Computed values

Compound  Space group  Theory  Result  experimental value
Na3Sm2YS6  C2/m  DFT (r2SCAN)  number of electrons in occupied 5d states per Sm atom 1.8; number of electrons in occupied 4d states per Y atom 1.7; number of electrons in occupied 3p states per S atom 4.9; barycentre of the filled part of the S 3p band referenced to the valence band edge E_v -1.42 eV  -
BiGaNi5  P4/mmm, tetragonal  DFT (r2SCAN)  number of electrons in occupied 3d states per Ni atom 8.9; nickel 3d band centre (filled states only, Fermi level at zero) -1.82 eV; number of electrons in occupied 4s states per Ga atom 1.3; gallium 4s band centre (filled states only, Fermi level at zero) -7.83 eV; number of electrons in occupied 4p states per Ga atom 2.6; gallium 4p band centre (filled states only, Fermi level at zero) -4.30 eV  -
Nb6O  C2/m, monoclinic  DFT (r2SCAN)  ratio of absorption cross-section to particle volume for a small sphere suspended in water at wavelengths of 400 to 700 nm 11 μm²/μm³; ratio of absorption cross-section to particle volume for a small sphere suspended in water at wavelengths of 700 to 1350 nm 3.6 μm²/μm³  -
CrSbSe3  Pnma, orthorhombic  r2SCAN+rVV10  Curie temperature 142 K; T_MFA 283 K; T_CW 283 K; spin-wave bandwidth 75 meV; spin-wave exchange stiffness D 92 meV Å²; exchange stiffness constant A_ex 0.94 pJ/m  Curie temperature 71 K (from Arrott plots of the magnetisation, on a single crystal)
B4NbTa2Ti  Pmm2, orthorhombic  DFT (r2SCAN)  size of the Nb NMR quadrupolar coupling C_Q 23.2 MHz; highest ν_NQR(Nb) 3.54 MHz  -
As4Hf3NiPd3  Pm, monoclinic  DFT (r2SCAN)  mean Hf Bader volume 13.7 Å3; mean Ni Bader volume 13.0 Å3; mean Pd Bader volume 18.2 Å3; mean As Bader volume 20.9 Å3  -
PdTi2V  P42/mmc, tetragonal  DFT (r2SCAN)  atomic volume 15.3 Å^3/atom  -
Cl5CsLaNa  C2/c, monoclinic  r2SCAN+rVV10  mean Cs Bader volume 39.8 Å3; mean Na Bader volume 10.4 Å3; mean La Bader volume 20.8 Å3; mean Cl Bader volume 38.4 Å3  -
HgMnSe2  R-3m  r2SCAN+rVV10  ΔE_f -0.49 eV per atom  -
ordered Mg0.5Zn1.5IrGe  P3m1, trigonal  DFT (r2SCAN)  Fermi-level density of states g(E_F) in the presence of SOC 0.19 per eV per atom  -
Ba2MnNpS5  Cmc21, orthorhombic  r2SCAN+rVV10  energy separation to the next valence band of the same spin 0.00 eV  -
B3NbTi  Cmcm, orthorhombic  DFT (r2SCAN)  ratio of absorption cross-section to particle volume for a small sphere suspended in water at wavelengths of 400 to 700 nm 13 μm²/μm³; ratio of absorption cross-section to particle volume for a small sphere suspended in water at wavelengths of 700 to 1350 nm 4.8 μm²/μm³  -
Cs2TeI2Br4  I4/mmm  r2SCAN+rVV10  principal component of the electric field gradient at the cesium site 0.99 ×10²¹ V/m²; EFG asymmetry parameter η at the Cs site 0.00; size of the Cs NMR quadrupolar coupling C_Q 0.082 MHz; highest ν_NQR(Cs) 0.018 MHz; principal component of the electric field gradient at the tellurium site -13.1 ×10²¹ V/m²; EFG asymmetry parameter η at the Te site 0.00  -
AgHoSe2  I41md, tetragonal  DFT (r2SCAN)  principal component of the electric field gradient at the silver site 4.10 ×10²¹ V/m²; EFG asymmetry parameter η at the Ag site 0.37  -
Cl4CsGeRb  I4mm, tetragonal  r2SCAN+rVV10 shifted to the HSE06 gap  n(0) 1.98; optical permittivity ε_opt 3.94; real part of the complex refractive index at 589 nm 2.39; optical anisotropy Δn in the long-wavelength limit 0.227; optical birefringence at 589 nm 0.723; energy at which direct absorption first reaches 1 per micrometre 2.15 eV  -
BiLaO3  Pnma, orthorhombic  DFT (r2SCAN)  mean Bader effective charge Q_B of La 2.17 e; mean Bader effective charge Q_B of Bi 1.78 e; mean Bader effective charge Q_B of O -1.32 e  -
S4N2  P42nm  r2SCAN+SOC  spin splitting ΔE_VB 0.00 meV; CB spin splitting 0.00 meV  -
Ca6OSi2  P21/c, monoclinic  DFT (r2SCAN)  E_hull 67 meV/atom; cohesive energy (E_coh) 3.77 eV per atom; density 2.32 g/cm3  -
AsMgPd4Pt  P4/mmm, tetragonal  DFT (r2SCAN)  number of electrons in occupied 4p states per As atom 3.4; arsenic 4p band centre (filled states only, Fermi level at zero) -4.65 eV  -
Y3GaS  P21/m  r2SCAN+rVV10  Drude plasma frequency 2.24 eV; root-mean-square Fermi velocity 3.17 ×10⁵ m/s; ρλ 34.1 ×10⁻¹⁶ Ω m²; minimum unscreened plasma frequency 1.41 eV; largest principal value of ω_p 3.20 eV; figure of merit ρλ along the optimal transport axis 17.9 ×10⁻¹⁶ Ω m²  -
CaAgIn4  Cmcm  DFT (r2SCAN)  mean Bader effective charge Q_B of Ca 1.38 e; mean Bader effective charge Q_B of Ag -0.72 e; mean Bader effective charge Q_B of In -0.17 e  -
La5Ga2Bi  I4/mcm  DFT (r2SCAN)  ΔE_f -0.71 eV per atom  -
Mg3MnN3  P63/mmc, hexagonal  DFT (r2SCAN)  principal component of the electric field gradient at the magnesium site 2.79 ×10²¹ V/m²; EFG asymmetry parameter η at the Mg site 0.52; size of the Mg NMR quadrupolar coupling C_Q 13.4 MHz; highest ν_NQR(Mg) 3.84 MHz; principal component of the electric field gradient at the manganese site -2.96 ×10²¹ V/m²; EFG asymmetry parameter η at the Mn site 0.00  -
GaPdRuZr  I-4m2, tetragonal  DFT (r2SCAN)  reflection dip wavelength λ_dip 490 nm; minimum reflectance of the dip 48 %  -